| crystal | space group | case | observed | functional | remark | result |
|---|---|---|---|---|---|---|
| HfCrRuAl | F4̄3m, #216 | spins parallel | - | DFT (PBEsol) | - | maximum local spin moment 2.671 μ_B |
| disodium hexafluoroiridate (Na₂IrF₆) | P3̄1m, #162 | - | - | r2SCAN+rVV10 | - | maximum local spin moment 0.603 μ_B |
| CsCrTeO₆ | P312, #149 | at 5 GPa | - | mTASK | - | maximum local spin moment 1.457 μ_B |
| Pb₂RuBiO₆ | Fm3̄m, #225 | - | - | HSE06 hybrid DFT | - | maximum local spin moment 2.184 μ_B |
| CsRb₃Gd₄O₈ | R3̄m, #166 | - | - | PBEsol+SOC | - | maximum local spin moment 6.730 μ_B; maximum magnitude of the site-projected orbital moment 0.020 μ_B |
| Cd₂Mn₂SSe₃ | P1, #1 | - | - | PBEsol+SOC | - | maximum local spin moment 4.214 μ_B; maximum magnitude of the site-projected orbital moment 0.011 μ_B |
| SrFeRuO₆ | P312, #149 | - | - | HSE06 hybrid DFT | doubtful | maximum local spin moment 2.772 μ_B |
| SrMgCoGa₂ | P4/mmm, #123 | spins alternating (001) planes | - | DFT (PBEsol) | - | maximum local spin moment 0.008 μ_B; total energy with respect to the ferromagnetically initialised solution 2.47 meV per Co atom |
| NaNdO₂ | R3̄m, #166 | at 9 GPa | - | r2SCAN meta-GGA | doubtful: the cells may be in different spin or electronic states, so their differences needn't come from the stated change | maximum local spin moment 2.670 μ_B |
| TiNiPb | F4̄3m, #216 | on the lattice of TiPtPb | - | SCAN | - | maximum local spin moment 0.000 μ_B |
| RbCrTeO₆ | P312, #149 | at 10 GPa | - | HSE06 hybrid DFT | - | maximum local spin moment 1.157 μ_B |
| KAgRuCl₆ | P312, #149 | - | - | r2SCAN+rVV10 | doubtful: the run may have ended in a false, metastable or unconverged electronic or spin state | maximum local spin moment 1.324 μ_B |
| beta2-Na₂UF₆ | - | - | - | HISS | - | maximum local spin moment 1.700 μ_B |
| Ag₂CrSe₂F | Pmmn, #59 | spins alternating (010) planes | - | r2SCAN meta-GGA | - | maximum local spin moment 3.093 μ_B; energy relative to the FM-initialized state 51.63 meV per Cr atom |
| inverse Heusler Mn₂CoAl | F4̄3m, #216 | - | - | TASK | - | maximum local spin moment 3.662 μ_B |
| SrMnSb₂ | P4/nmm, #129 | - | SrMnSb2 (orthorhombic Pnma): ordered moment = 4 μB (single crystal, for Mn, 80 K, single-crystal neutron diffraction) | PBEsol+SOC | - | maximum local spin moment 3.752 μ_B; maximum magnitude of the site-projected orbital moment 0.043 μ_B |